In the lab, unstrained GaAs0.6P0.4 (alloy, F-43m) shows a band gap of 1.91 eV (300 K). Calculations on Ga5P2As3 (space group R3m) (on the lattice of In5P2As3) with r2SCAN+rVV10 yield a computed E$_{g}$ of 0.00 eV.
Calculations on monoclinic V$_{3}$TiO$_{8}$ (space group P2/m) (-1.5% biaxial strain in the (001) plane) with PBEsol yield a mean atomic volume of 9.7 A^3/atom.
Calculations on AgCu3O2 (space group Cmce) (-1% biaxial strain in the (001) plane) with r2SCAN yield a distance from O to its farthest first-shell neighbor of 1.825 angstrom and a lattice strain perpendicular to the (001) planes of 1.722 %.
Calculations on rhombohedral TiSc$_{2}$SrO$_{6}$ (space group R32) with HSE06 yield a computed E$_{g}$ of 3.48 eV.
Experiment gives unstrained TiB2 (C32, P6/mmm) a = 3.02, c = 3.21 Å. Experiment gives unstrained TiB2 (hexagonal, P6/mmm) a density of 4520 kg/m³. Calculations on AlB2-type TiB$_{2}$ (-3% biaxial strain in the (11-20) plane) with PBEsol yield a unit-cell parameter a of 2.958 angstrom, a lattice parameter c of 3.091 angstrom, a density ρ of 4.836 g cm⁻³, an average nearest-neighbour interatomic distance of 1.895 angstrom, a minimum distance from Ti to its nearest neighbors of 2.287 angstrom and a distance from Ti to its farthest first-shell neighbor of 2.330 angstrom.
With GFN1-xTB (tight binding), we obtain for Sn2GeSi (space group Pmm2) (+0.5% biaxial strain in the (001) plane) a mean atomic volume of 27.7 A^3/atom.
Experiment gives S (Fddd) a volume of 26.15 Å³/atom (293 K, diffraction). With CHGNet 0.3.0 (machine-learned potential), we obtain for cubic S (space group Pm$\bar{3}$m) a mean atomic volume of 16.8 A^3/atom.
Calculations on RuCoAl2 (space group P4/mmm) with PW91 yield a computed E$_{g}$ of 0.00 eV.
With SevenNet-l3i5 (machine-learned potential), we obtain for tetragonal TiZr$_{2}$HfO$_{8}$ (space group P$\bar{4}$m2) (at 16 GPa) a mean atomic volume of 10.3 A^3/atom.
Calculations on In3AlSb4 (space group Cm) (Cm order with 42% unlike pairs) with r2SCAN yield a mean atomic volume of 33.7 A^3/atom.
Calculations on cubic ScN with WC yield a polycrystalline shear modulus in the Voigt-Reuss-Hill approximation of 168.5 GPa, a Hill Young's modulus E$_{H}$ of 400.6 GPa, an elastic modulus C$_{11}$ of 431.6 GPa, an elastic modulus C$_{12}$ of 105.9 GPa, an elastic modulus C$_{44}$ of 172.3 GPa and a Voigt-Reuss-Hill Poisson ratio ν$_{VRH}$ of 0.189.
With TPSS, we obtain for FeCo2NiB2 (space group Fmm2) (-3% biaxial strain in the (100) plane) a D(E) averaged from about 0.2 eV below to about 0.2 eV above E$_{F}$ of 0.868 states/eV per atom, a degree of spin polarisation around E$_{F}$ of -46.44 %, a highest spin magnetic moment among all atomic sites of 1.932 Bohr magnetons, a strain energy of 20.46 meV atom⁻¹ and a half-trace of the in-plane stress tensor (compression negative) of -12.93 GPa.